According to HSE06, ZrN [R3m] has an atomic volume of 12 Å³/atom. As measured, ZrN (Fm-3m) has a volume of 11.99 Å³/atom (diffraction).
According to PET-OMAD-S (machine-learned potential), rhombohedral Pb3Sn2S4Se [R3m] (+0.8% equibiaxial strain in (0001)) has an atomic volume of 26 Å³/atom.
At the HSE06 level, monoclinic tin dioxide (SnO2) [C2/m] shows an atomic volume of 14 Å³/atom. In the lab, SnO2 (P42/mnm) shows a volume of 11.91 Å³/atom (diffraction).
At the HSEsol level, orthorhombic SrCuZn2In [Imm2] shows an atomic volume of 21 Å³/atom.
According to rigid-ion Morse (force field), trigonal MgZn7O8 [P3m1] has an atomic volume of 12 Å³/atom.
According to PBEsol, tetragonal CaLaTi4Ir6 [I4/mmm] has an atomic volume of 16 Å³/atom.
At the r²SCAN level, orthorhombic BaSrIn4S4Se4 [C222] (at a pressure of 4 GPa) shows an atomic volume of 26 Å³/atom.
At the PBEsol level, trigonal In2Ga2PAs3 [P3m1] (at a pressure of 6 GPa) shows an atomic volume of 23 Å³/atom.
At the mBEEF level, cubic MgCu2In [Fm-3m] shows an atomic volume of 16 Å³/atom.
According to PET-OMat-S (machine-learned potential), MgCd3S2Se2 [R3m] (+2% biaxial strain in the (0001) plane) has an atomic volume of 22 Å³/atom.
According to vdW-DF2, InYTe2 [R3m] has an atomic volume of 39 Å³/atom.
At the HISS level, cubic Sn6SiO8 [F-43m] shows an atomic volume of 18 Å³/atom. Measurements on Sn6SiO8 (P63mc) find a volume of 18.77 Å³/atom (diffraction).